We ran PET-OMat-S (machine-learned potential) on B2 AuZn (Pm-3m) (at 12 GPa) (remark: without LO-TO splitting) and found that its highest zone-center phonon frequency is 168 cm⁻¹.
When anti-Ruddlesden-Popper Sr₄Sb₂O is calculated with SevenNet-l3i5 (machine-learned potential) (remark: without LO-TO splitting), the highest zone-center phonon frequency is 288 cm⁻¹.
We ran MACE-MPA-0 (machine-learned potential) on ScZnInO₄ (R3m) (remark: without LO-TO splitting) and found that its highest zone-center phonon frequency is 561 cm⁻¹.
We ran PET-OMAD-S (machine-learned potential) on Ge₄SSe₂Te (C2/m) (remark: without LO-TO splitting) and found that its highest zone-center phonon frequency is 181 cm⁻¹.
When MgW (Cmmm) ((001) plane strained biaxially by +0.75%) is calculated with DFT-PBEsol (remark: without LO-TO splitting), the highest zone-center phonon frequency is 290 cm⁻¹.
When In4GaAlN6 (P3m1) is calculated with GFN1-xTB (tight binding) (remark: without LO-TO splitting), the highest zone-center phonon frequency is 514 cm⁻¹.
We ran DFT-PBEsol on AgLuS₂ (R3̄m) (using the KLuS₂ cell parameters) (remark: without LO-TO splitting) and found that its highest zone-center phonon frequency is 238 cm⁻¹.
We ran PET-OMat-S (machine-learned potential) on ordered Sc₀.₅Al₀.₅N (P4/mmm) (-1% [100] uniaxial strain) (remark: without LO-TO splitting) and found that its highest zone-center phonon frequency is 627 cm⁻¹.
In experiments on unstrained ZrO2 (tetragonal, P42/nmc), the highest zone-centre phonon is 648 cm⁻¹ (powder, Raman spectroscopy). We ran rigid-ion Morse (force field) on ZrO2 (P42/nmc) (+3% uniaxial strain along [001], other dimensions held) (remark: doubtful: this method may have relaxed the cell to another structure than the given one; without LO-TO splitting) and found that its highest zone-center phonon frequency is 707 cm⁻¹.
When GeCO₄ (F4̄3m) is calculated with DFT-PBEsol (remark: without LO-TO splitting), the highest zone-center phonon frequency is 1244 cm⁻¹.
We ran DFT (LDA) on Al₃P₂As (Imm2) (+2.4% biaxial strain parallel to (001), zero out-of-plane strain) (remark: without LO-TO splitting) and found that its highest zone-center phonon frequency is 410 cm⁻¹.
When Ba₃LaPb₂ (Immm) is calculated with DFT-PBEsol (remark: without LO-TO splitting), the highest zone-center phonon frequency is 95 cm⁻¹.
When InGaPAs (R3m) (+1.5% biaxial strain parallel to (0001), zero out-of-plane strain) is calculated with DFT (LDA) (remark: without LO-TO splitting), the highest zone-center phonon frequency is 314 cm⁻¹.
We ran PET-MAD-S 1.6 (machine-learned potential) on V₂W₃N₅ (P6̄m2) (remark: without LO-TO splitting) and found that its highest zone-center phonon frequency is 610 cm⁻¹.
In the lab, HfO2 (P21/c) shows a highest zone-centre phonon of 773 cm⁻¹ (Raman scattering). We ran DFT (r2SCAN) on HfO₂ (P4₂/nmc) (remark: without LO-TO splitting) and found that its highest zone-center phonon frequency is 688 cm⁻¹.
Measurements on SrTiO3 (Pm-3m) find a highest zone-centre phonon of 546.1 cm⁻¹ (cubic perovskite, single crystal, 300 K, FTIR reflectivity). When cubic perovskite SrTiO₃ is calculated with DFT-PBEsol (remark: without LO-TO splitting), the highest zone-center phonon frequency is 533 cm⁻¹.
As measured, HgI (I4/mmm) has a highest zone-centre phonon of 194 cm⁻¹ (Raman and infrared spectroscopy). When moschelite (HgI) is calculated with PBEsol+D3(BJ) (remark: doubtful: it relaxed to a cell whose proportions differ from the given one's by over 8%; without LO-TO splitting), the highest zone-center phonon frequency is 204 cm⁻¹.
In the lab, unstrained ZnS (F-43m) shows a highest zone-centre phonon of 278 cm⁻¹ (at 16 K, by Raman scattering). We ran Stillinger-Weber (force field) on zinc-blende ZnS (F-43m) (-2% biaxial strain in the (111) plane) (remark: without LO-TO splitting) and found that its highest zone-center phonon frequency is 483 cm⁻¹.
When BaSc₂ZrO₆ (P4/mmm) is calculated with PET-OMat-S (machine-learned potential) (remark: without LO-TO splitting), the highest zone-center phonon frequency is 806 cm⁻¹.
When Cu₃PSb (Pmm2) is calculated with DFT-PBE (remark: without LO-TO splitting), the highest zone-center phonon frequency is 342 cm⁻¹.
When ordered Zr₀.₂₅Hf₀.₇₅Si₂ (Cm) is calculated with SevenNet-l3i5 (machine-learned potential) (remark: without LO-TO splitting), the highest zone-center phonon frequency is 403 cm⁻¹.
We ran PBE+D3(BJ) on CdI2-type MgI2 (P-3m1) (+1.12% shear strain between [1-100] and [11-20]) (remark: without LO-TO splitting) and found that its highest zone-center phonon frequency is 267 cm⁻¹.
We ran MACE-MPA-0 (machine-learned potential) on FeNiAsBr (P3m1) (remark: without LO-TO splitting) and found that its highest zone-center phonon frequency is 214 cm⁻¹.
We ran DFT-PBEsol on TiRuCN (R3m) (remark: without LO-TO splitting) and found that its highest zone-center phonon frequency is 634 cm⁻¹.